Formula  Space group  Case  Theory  Remark  Optical dielectric constant  expt.
BaMgF4  Cmc21  -  revPBE  -  2.22  -
monoclinic SmNbO4  -  -  HSEsol  -  4.31  -
1T-ZrS2  -  -  LDA  -  11.3  electronic permittivity 9.23 (CdI2 type, in the basal plane, 298 K, infrared reflectance)
B1 CaS  -  on the r2SCAN structure  PBEsol  on the structure from r²SCAN  5.12  -
fergusonite LaNbO4  C2/c  on the r2SCAN+D4 structure  r2SCAN  -  4.44  -
GaP  -  -  r2SCAN  -  9.19  electronic permittivity 9 (zincblende, 298 K)
AlN  -  -  revPBE+D3  -  4.48  electronic permittivity 4.6
wolframite-type MgMoO4  -  -  HSE06  -  4.17  -
fluorite CdF2  Fm-3m  on the r2SCAN structure  PBEsol  on the structure from r²SCAN  2.91  electronic permittivity 2.4
cryolite (Na3AlF6)  -  -  r2SCAN  -  1.83  -
CdCl2-type NiCl2  R-3m  on the r2SCAN+D4 structure  HSE06  on the structure from r²SCAN+D4  3.56  -
tetragonal rutile SnO2  -  -  PBE+D3  -  4.73  electronic permittivity 4 (rutile, directional average)
α-Bi2Te3  -  on the r2SCAN+rVV10 structure  r²SCAN+rVV10 with independent particles and HSE06's gap  -  24.7  electronic permittivity 85 (single crystal, in the basal plane, infrared optics)
monazite NdPO4  -  on the r2SCAN+rVV10 structure  r2SCAN  -  3.32  -
monoclinic GaTe  C2/m  -  RPBE  it relaxed far from the starting structure  6.20  electronic permittivity 6.2
Mg3(BO3)2  Pnnm  -  revPBE  -  2.87  -